Simulation summary

formula & symmetry & theory & atomic volume [A^3/atom] & expt. \\
\hline
thallium antimonide & No. 221 & r²SCAN+rVV10 & 28.5 & volume = 28.76 Å³/atom (diffraction) \\
Y2AlSi2 & No. 71 & DFT-r2SCAN & 20.4 & volume = 20.17 Å³/atom (diffraction) \\